Na2Li2SnO4 [C2/m] (+1.5% uniaxial strain along [100]) was studied in CAM-B3LYP, where its computed smallest direct gap equals 6.824 eV.

rhombohedral LiBiS2 [R-3m, No. 166] ((0001) biaxial strain, ε = +0.75%) was studied in DFT (LDA), where its volume equals 20.3 Å³/atom.

tetragonal SnCl4 [I-42m, No. 121] was studied in r2SCAN+D3(BJ) (remark: without LO-TO splitting), where its highest zone-center phonon frequency equals 387 cm-1.

Within MACE-MPA-0 (machine-learned potential), epsilon1-Cu3Ge [Pmmn] (-0.5% uniaxial strain along [001]) (remark: without LO-TO splitting) is found to have a highest zone-center phonon frequency of 210 cm-1.

Within MACE-MPA-0+D3(BJ) (machine-learned potential), Li2TeI4Br2 [C2] is found to have a volume of 32.6 Å³/atom.

tetragonal NaTlS [P4/nmm, No. 129] (keeping the AgTlS lattice) was studied in DFT-HSE06, where its computed band gap equals 1.92 eV.

Within PET-MAD-S 1.6 (machine-learned potential), tetragonal BeCaSnSiP4 [I-4, No. 82] is found to have an elastic constant C44 of 10.29 GPa and a Poisson's ratio (Hill average) of 0.402.

Within DFT-HSE06, cubic MgYPdRh [F-43m, No. 216] (remark: doubtful: it includes the strain energy of another functional's geometry) is found to have a formation energy of -0.89 eV/atom.

Within DFT-r2SCAN, chalcopyrite AgInSe2 [I-42d, No. 122] (remark: without LO-TO splitting) is found to have a highest zone-center phonon frequency of 207 cm-1. Experiment gives it a highest zone-centre phonon of 219 cm⁻¹ (single crystal, polarised far-infrared reflectivity at room temperature).

Within DFT-HSE06, Mo2PtCo [Pmm2] is found to have a formation energy of 0.08 eV/atom.

LaN [F-43m] was studied in DFT-r2SCAN, where its volume equals 22.0 Å³/atom. When LaN (Fm-3m) is measured, the volume is 18.62 Å³/atom (diffraction).

trigonal SnSiC [P-3m1, No. 164] was studied in RPA@r2SCAN (remark: doubtful: it includes the strain energy of another functional's geometry), where its formation energy equals 0.55 eV/atom.

Within DFT-PBEsol, Hf2ZrTe3H6 [Cm] (remark: without LO-TO splitting) is found to have a highest zone-center phonon frequency of 1312 cm-1.

Within DFT-HSE06, Sn2Si7C [R3m] (-1.5% biaxial strain in the (0001) plane) is found to have a computed band gap of 0.00 eV.

Within DFT-PBEsol, tetragonal Ca3Al2O6 [I4/mmm, No. 139] (external pressure of 6 GPa) (remark: without LO-TO splitting) is found to have a highest zone-center phonon frequency of 783 cm-1.

monoclinic In3Ga3SSe5 [Cm, No. 8] was studied in HSE06+D3(BJ), where its computed band gap equals 1.52 eV.

rhombohedral Y2Ga2AlN5 [R-3m, No. 166] was studied in DFT-r2SCAN, where its mean electron effective mass equals 0.37 m_e.

Within DFT-HSE06, rhombohedral TlSbF6 [R-3, No. 148] is found to have a mean electron effective mass of 0.81 m_e.

wurtzite GaAs was studied in DFT-HSE06, where its computed smallest direct gap equals 1.377 eV. Experimentally, GaAs (F-43m) has a band gap of 1.43 eV (bulk).

Fe2BiSbO8 [Immm] (+2.4% uniaxial strain along [100]) was studied in r2SCAN+SOC, where its net magnetic moment equals 0.00 μB/atom.

Within DFT-PBEsol, Heusler TiPd2Sn is found to have a lowest optical phonon at the zone centre (negative if imaginary) of 89.59 cm⁻¹.

cubic BAs [Fm-3m, No. 225] was studied in DFT-r2SCAN, where its density equals 5.852 g/cm³, its mean distance to the nearest neighbour equals 2.300 Å, its lattice constant a equals 4.600 Å and its shortest distance from B to another atom equals 2.300 Å. In the lab, BAs (F-43m) shows a density of 5.22 g/cm³.

Within DFT-r2SCAN, tetragonal AgAl [I4_1/amd, No. 141] is found to have a resistivity times mean free path, ρλ (along c) of 9.277 10⁻¹⁶ Ω m².

rhombohedral Sr3Bi2 [R-3, No. 148] was studied in PET-OMat-S (machine-learned potential), where its elastic constant C44 equals 15.15 GPa, its Poisson's ratio (Hill average) equals 0.248, its longitudinal speed of sound in a polycrystal equals 2.867 km/s, its transverse speed of sound in a polycrystal equals 1.659 km/s and its elastic Debye temperature equals 158.8 K.